Formula; Symmetry; Case; Functional; Remark; Result; observed
Si₂CGe; P3m1, #156; +1% biaxial strain in the (0001) plane; PET-OMAD-S (machine-learned potential); -; volume per atom 15.2 Å^3/atom; -
Y2Se2HI; Pmm2; +3% biaxial strain in the (010) plane; LDA (VWN); doubtful: the gap is so narrow that the bands may be crossed or inverted; calculated smallest valence-to-conduction band gap at the same k-point 0.361 eV; -
InGaS₂; -; isolated sheet; r²SCAN; -; mean in-plane stiffness (2D Young's modulus) 70.83 N/m; -
Ir₂NiCuAl₈; C222, #21; -; r²SCAN; doubtful: it includes the strain energy of another functional's geometry; heat of formation -0.51 eV/atom; -
PdCrO2; C2/m; +1.5% uniaxial strain along [010]; HSE03; -; magnetization M 0.00 Bohr magnetons per atom; -
YScIn₂N₄; Cm, #8; -; r²SCAN; -; volume per atom 12.9 Å^3/atom; -
Fe₆PdNi; P4/mmm, #123; -3% biaxial strain in the (001) plane; optB88-vdW; -; "density of states N(E) averaged over approximately EF ± 0.2 eV 1.014 states/eV per atom; spin polarisation near the Fermi level -52.77 %; maximum local spin moment 2.584 μ_B"; -
Pb₂SSe; P1̄, #2; P-1 order; LDA; -; heat of formation -0.57 eV/atom; -
GdAuIn4; Cmcm; -; PBE+U; -; heat of formation -0.31 eV/atom; -
D03 Fe₃Ni; -; at 12 GPa; EAM (force field); -; volume per atom 10.9 Å^3/atom; -
BaTlVO₄; Pnma, #62; -; PBE+U; -; "length of lattice vector a 7.984 Å; b lattice parameter 6.032 Å; cell length c 10.58 Å"; a = 7.889, b = 5.889, c = 10.397 Å (diffraction, on the paper's own axes)
Pb2Se2VO8Cl; P21; at 6 GPa; r²SCAN; -; calculated smallest valence-to-conduction band gap at the same k-point 1.279 eV; -